Simulation summary

1. CsBaP [P4/nmm]: PET-OMat-S+D3(BJ) (machine-learned potential) (remark: without LO-TO splitting) highest optical phonon frequency at Γ 190 cm-1
2. Hf2RuAu [Fm-3m]: TM D(E) averaged from about 0.2 eV below to about 0.2 eV above EF 0.768 states/eV per atom, mean carrier speed at the Fermi energy 4.856 10⁵ m/s
3. Ta2Pd [Fmmm]: PBEsol+DMFT largest lasting magnetic moment of any d shell in the paramagnetic regime 0.018 μ_B, largest equal-time local magnetic moment of any d shell 0.796 μ_B, ratio of the quasiparticle effective mass to the band mass 1.005
4. LuSF [P4/nmm]: PBE0+SOC mean atomic volume 15 A^3/atom; vs observed: LuSF (R-3m): volume = 18.72 Å³/atom (diffraction)